DFT results

Ti2PtCuAl2 (No. 187) (uniaxial [1-100] strain of -2.4%) was studied in optB86b-vdW, where its density of states within about 0.2 eV of the Fermi level equals 0.922 states/eV per atom.
ordered In0.75Al0.25P0.5Sb0.5 (No. 156) ((10-10) biaxial strain, ε = +0.5%) was studied in B3PW91 (remark: doubtful), where its calculated band gap equals 0.55 eV.
NbFe2Co8 (No. 12) was studied in r2SCAN, where its net moment equals 1.56 μB/atom.
Within HSE06, a 2D slab of CrSbS4 (remark: not the ground state; doubtful: this k-mesh is coarse for a metal) is found to have a work function of 6.86 eV.
Nb2Co2SiGe (P-4m2) (+2.4% uniaxial strain along [001]) was studied in WC, where its calculated smallest direct gap equals 1.177 eV.
SrInGaO4 (No. 74) was studied in SevenNet-l3i5 (machine-learned potential) (remark: without LO-TO splitting), where its top optical phonon equals 592 cm-1.
Within SevenNet-l3i5 (machine-learned potential), In7N3Sb2As2 (No. 1) is found to have a lowest optical phonon at the zone centre (negative if imaginary) of 46.88 cm⁻¹.
Within r2SCAN, La9Fe2Sn3 (No. 164) is found to have an energy of formation of -0.43 eV/atom.
CdPbBiSb (No. 24) was studied in PBEsol, where its density of states within about 0.2 eV of the Fermi level equals 0.171 states/eV per atom.
Rb2NaFeBr6 (No. 71) (up-up-down spin configuration) was studied in LDA+U, where its largest spin moment on one atom equals 3.981 μB and its energy relative to the parallel start equals -17.90 meV per Fe atom.
Within PBEsol+SOC, ErZrCo2 (No. 225) ((110) biaxial strain, ε = -3%) is found to have a net moment of 0.82 μB/atom.
In2B6N5P3 (No. 156) was studied in MACE-MPA-0 (machine-learned potential), where its shear modulus (Hill average) equals 37.16 GPa, its Young's modulus (Hill average) equals 105.1 GPa, its elastic constant C11 equals 243.7 GPa, its elastic constant C12 equals 209.3 GPa, its elastic constant C13 equals 120.1 GPa and its elastic constant C33 equals 470.3 GPa.
Ti4GaC3 (P63/mmc) (+1% biaxial strain in the (0001) plane) was studied in r2SCAN, where its strain normal to the (0001) plane equals -0.487 %.
Within HSE06, TlPbBr3 (I4/mcm) is found to have an energy of formation of -1.00 eV/atom.
YbIn2O4 (C2/m) (+1.5% shear strain between [0001] and [1-100]) was studied in PBEsol (remark: doubtful: it relaxed to a cell whose proportions differ from the given one's by over 8%; 4f levels left out), where its hole mass (harmonic mean over directions) equals 1.580 m_e, its energy relative to the unstrained cell equals 0.346 meV/atom and its shear stress equals 0.490 GPa.
HfTi4C4P (I4/mmm) (on the lattice of HfZr4C4P) was studied in SCAN+rVV10, where its density of states within about 0.2 eV of the Fermi level equals 0.226 states/eV per atom.
Within HSE06, CoNi12Au3 (P4/mmm) (remark: doubtful: the cell isn't fully relaxed) is found to have a calculated band gap of 0.00 eV.
Within mTASK, CsBe4Sb3 (No. 123) (with the lattice vectors of CsBe4As3) is found to have a calculated band gap of 0.23 eV.
ordered Tl2Cd0.5Hg0.5SiSe4 (No. 111) was studied in SOGGA11-X (remark: doubtful), where its extinction coefficient at 589 nm equals 0.000.
Within revTPSS, B19 MoPt (uniaxial [100] strain of -1%) is found to have a density of states within about 0.2 eV of the Fermi level of 0.722 states/eV per atom and a mean Fermi velocity of 3.713 10⁵ m/s.
Within vdW-DF3-opt1, 1T-titanium diselenide (uniaxial [1-100] strain of +1.5%) is found to have a calculated band gap of 0.00 eV. When unstrained TiSe2 (1T, normal (undistorted) phase, P-3m1) is measured, the band gap is 0.08 eV (single crystal, ARPES).
C34H20F4O2 (P-1) (at 6 GPa) was studied in r2SCAN+D3(BJ) (remark: without LO-TO splitting), where its top optical phonon equals 3283 cm-1.
TiRh4Zn2Ge (No. 123) (33% unlike-species pairs, P4/mmm ordering) was studied in HISS (remark: doubtful: it includes the strain energy of another functional's geometry), where its energy relative to the P4/mmm order with 100% unlike pairs equals -31.92 meV/atom.
Within PBEsol, ordered Cd0.25Zn0.75S (No. 115) is found to have a lattice constant a of 3.854 Å, a lattice constant c of 11.03 Å, a density of 4.426 g/cm³ and a mean distance to the nearest neighbour of 2.349 Å.
Within PET-OMat-S (machine-learned potential), Y2IrCo3 (R-3m) is found to have a shear modulus (Hill average) of 42.29 GPa, a Young's modulus (Hill average) of 112.7 GPa, an elastic constant C11 of 183.9 GPa, an elastic constant C12 of 98.40 GPa, an elastic constant C13 of 79.96 GPa and an elastic constant C33 of 141.9 GPa.
Within HSE06, SrOsF6 (No. 166) (with the lattice vectors of BaOsF6) is found to have a largest spin moment on one atom of 1.252 μB.
ordered ScAgTe1.75Se0.25 (No. 160) was studied in r2SCAN (remark: doubtful: it includes the strain energy of another functional's geometry), where its energy of formation equals -0.89 eV/atom.
xenon tetrafluoride (No. 87) ([001]–[110] shear strain: +1.5%) was studied in HSE06+D3, where its mean distance to the nearest neighbour equals 1.949 Å, its shortest distance from F to its first shell of neighbours equals 1.949 Å and its longest distance from F to its first shell of neighbours equals 1.949 Å.
Nb5Cd (Cmmm) was studied in r2SCAN, where its density of states within about 0.2 eV of the Fermi level equals 0.899 states/eV per atom, its shear modulus (Hill average) equals 53.47 GPa, its Young's modulus (Hill average) equals 144.2 GPa, its Poisson's ratio (Hill average) equals 0.348, its longitudinal speed of sound in a polycrystal equals 5.129 km/s and its transverse speed of sound in a polycrystal equals 2.474 km/s.
ordered Cs0.5Rb1.5PI5 (No. 25) was studied in DD-PBE0, where its calculated band gap equals 3.08 eV.
CdCr2VO6 (No. 146) was studied in r2SCAN+rVV10 (remark: doubtful: the run may have ended in a false, metastable or unconverged electronic or spin state), where its density of states within about 0.2 eV of the Fermi level equals 0.427 states/eV per atom and its spin polarisation near the Fermi level equals 100 %.
Within rSCAN, TaNbW2 (Pmmm) (+1.5% biaxial strain in the (001) plane) is found to have a density of states within about 0.2 eV of the Fermi level of 0.713 states/eV per atom and a mean Fermi velocity of 6.545 10⁵ m/s.